Calculated properties

According to r²SCAN+rVV10, Al₃RhO₆ (R32, #155) has a net magnetization of 0.00 Bohr magnetons per atom.

According to r²SCAN, BaGa₂Se₄ (I422, #97) has a ΔH_f of -1.28 eV atom⁻¹.

At the r²SCAN+rVV10 level, BaHfCl₆ (P4₂/m, #84) shows a calculated band gap E_g of 4.40 eV.

According to constrained RPA (on PBEsol's bands without spin), CuF2 (I41/amd) has a U_cRPA (frontier d bands) of 8.4 eV, a cRPA Hund's coupling J for the frontier d bands of 0.62 eV, a U_cRPA/W for the frontier d states of 2.73 and an energy cost of moving an electron between two ions divided by the hopping broadening of its orbitals of 3.57.

At the HSE level, KCaP (F-43m) shows a calculated direct band gap of 2.40 eV.

At the a test of r²SCAN's magnetic order (no splitting calculated) level, CsCo2F6 (Fd-3m) shows a HSE06 mean altermagnetic band splitting of 0.000 eV.

According to r²SCAN, Ba2CaAl3Ge3 (P-31m) has a ΔH_f of -0.54 eV atom⁻¹.

According to GGA-PBE, CsCu3O4 (Cmmm) has a maximum local magnetic moment of 0.50 μB, a saturation magnetization of 0.00 T and a lowest energy among non-FM spin configurations, referenced to FM of -11 meV per magnetic atom.

According to r²SCAN+U, CsNiAsO₄ (R-3, #148) has a mean atomic volume of 16.5 Å³ per atom.

According to r²SCAN, Cs3CuO3 (Imm2) has a ΔH_f of -1.13 eV atom⁻¹.

At the r²SCAN+rVV10 level, Li₄CdWN₄ (I-42m, #121) shows a mean atomic volume of 10.9 Å³ per atom.

As measured, Rb2AgVSe4 (Fddd) has a volume of 30.71 Å³/atom (diffraction). According to r²SCAN, Rb₂AgVSe₄ (Fddd, #70) has a mean atomic volume of 31.5 Å³ per atom.